{"formula": "Sn₂Zr₂CGe₃", "sg": "R3m", "xc": "PET-OMat-S (machine-learned potential)", "remark": "without LO-TO splitting", "maximum zone-center phonon frequency (no LO-TO splitting) [cm^-1]": 463}
{"formula": "ordered Cd₀.₈Hg₀.₂Se", "sg": "Cm", "xc": "MACE-MPA-0+D3(BJ) (machine-learned potential)", "remark": "without LO-TO splitting", "maximum zone-center phonon frequency (no LO-TO splitting) [cm^-1]": 178}
{"formula": "In2SeS", "sg": "P-6m2", "xc": "PBE+D3(BJ)", "remark": "without LO-TO splitting", "maximum zone-center phonon frequency (no LO-TO splitting) [cm^-1]": 272}
{"formula": "alpha-SnO", "sg": "P4/nmm", "xc": "DFT-LDA", "remark": "without LO-TO splitting", "maximum zone-center phonon frequency (no LO-TO splitting) [cm^-1]": 469}
{"formula": "ordered Ga₀.₅Al₀.₅P", "sg": "P4̄m2", "xc": "GGA-PBEsol", "remark": "without LO-TO splitting", "maximum zone-center phonon frequency (no LO-TO splitting) [cm^-1]": 451}
{"formula": "Cu₂Al₃", "sg": "P3̄m1", "case": "+1.6% biaxial strain in the (0001) plane", "xc": "EAM (force field)", "remark": "without LO-TO splitting", "maximum zone-center phonon frequency (no LO-TO splitting) [cm^-1]": 286}
{"formula": "ordered Mg₀.₅Cd₀.₂₅Zn₀.₂₅O", "sg": "Pm", "xc": "AM05", "remark": "without LO-TO splitting", "maximum zone-center phonon frequency (no LO-TO splitting) [cm^-1]": 574}
{"formula": "AgAl", "sg": "Pmmn", "xc": "r²SCAN", "remark": "without LO-TO splitting", "maximum zone-center phonon frequency (no LO-TO splitting) [cm^-1]": 295}
{"formula": "2H-CuInO₂", "sg": "P6₃/mmc", "experiment": "CuInO2 (3-layer polytype, R-3m): highest zone-centre phonon 678 cm⁻¹ (powder, Raman)", "xc": "PET-OMAD-S+D3(BJ) (machine-learned potential)", "remark": "without LO-TO splitting", "maximum zone-center phonon frequency (no LO-TO splitting) [cm^-1]": 724}
{"formula": "low quartz (SiO₂)", "experiment": "highest zone-centre phonon 1157 cm⁻¹ (1.5 K, infrared reflectivity fit)", "xc": "non-SCC DFTB (tight binding)", "remark": "without LO-TO splitting", "maximum zone-center phonon frequency (no LO-TO splitting) [cm^-1]": 1178}
{"formula": "PtCo2NiSi8", "sg": "R3m", "xc": "SevenNet-l3i5 (machine-learned potential)", "remark": "without LO-TO splitting", "maximum zone-center phonon frequency (no LO-TO splitting) [cm^-1]": 425}
{"formula": "Mn3CuO4", "sg": "R-3m", "xc": "MACE-MPA-0 (machine-learned potential)", "remark": "without LO-TO splitting", "maximum zone-center phonon frequency (no LO-TO splitting) [cm^-1]": 434}
{"formula": "LiAuSb", "sg": "P4/nmm", "xc": "MACE-MPA-0 (machine-learned potential)", "remark": "without LO-TO splitting", "maximum zone-center phonon frequency (no LO-TO splitting) [cm^-1]": 278}
{"formula": "ordered Cd₀.₅Hg₀.₅Se", "sg": "P4̄m2", "case": "on the lattice of CdHgS2", "xc": "Stillinger-Weber (force field)", "remark": "without LO-TO splitting", "maximum zone-center phonon frequency (no LO-TO splitting) [cm^-1]": 268}
{"formula": "Hf2ZrNbO8", "sg": "P2", "xc": "MACE-MPA-0 (machine-learned potential)", "remark": "without LO-TO splitting", "maximum zone-center phonon frequency (no LO-TO splitting) [cm^-1]": 637}
{"formula": "TaPtS₄", "case": "2D form, +1.5% biaxial strain in its plane", "xc": "GGA-PBE", "remark": "without LO-TO splitting", "maximum zone-center phonon frequency (no LO-TO splitting) [cm^-1]": 325}
{"formula": "Ti", "sg": "P6/mmm", "case": "at 8 GPa", "xc": "MEAM (force field)", "remark": "without LO-TO splitting", "maximum zone-center phonon frequency (no LO-TO splitting) [cm^-1]": 278}
{"formula": "ordered Cu₂Sn₀.₅Si₀.₅O₄", "sg": "P2/m", "xc": "MACE-MPA-0 (machine-learned potential)", "remark": "without LO-TO splitting", "maximum zone-center phonon frequency (no LO-TO splitting) [cm^-1]": 673}
{"formula": "Zn₃InAlO₆", "sg": "R3m", "case": "+2% uniaxial strain along [0001], other dimensions held", "xc": "GGA-PBEsol", "remark": "without LO-TO splitting", "maximum zone-center phonon frequency (no LO-TO splitting) [cm^-1]": 640}
{"formula": "B2 CoFe", "case": "-2.4% biaxial strain in the (001) plane", "xc": "GGA-PBEsol", "remark": "without LO-TO splitting", "maximum zone-center phonon frequency (no LO-TO splitting) [cm^-1]": 258}
{"formula": "ordered MgSi₀.₅Ge₀.₅O₃", "sg": "R3", "xc": "MACE-MPA-0 (machine-learned potential)", "remark": "without LO-TO splitting", "maximum zone-center phonon frequency (no LO-TO splitting) [cm^-1]": 741}
{"formula": "B1 CaS", "experiment": "highest zone-centre phonon 232 cm⁻¹ (infrared spectroscopy)", "xc": "r²SCAN", "remark": "without LO-TO splitting", "maximum zone-center phonon frequency (no LO-TO splitting) [cm^-1]": 229}
{"formula": "K₂WAgF₆", "sg": "Fm3̄m", "xc": "PET-MAD-S 1.6 (machine-learned potential)", "remark": "without LO-TO splitting", "maximum zone-center phonon frequency (no LO-TO splitting) [cm^-1]": 497}
{"formula": "ordered Si₀.₅Ge₀.₂₅Sn₀.₂₅", "sg": "P3m1", "case": "at 2 GPa", "xc": "LDA+SOC", "remark": "without LO-TO splitting", "maximum zone-center phonon frequency (no LO-TO splitting) [cm^-1]": 462}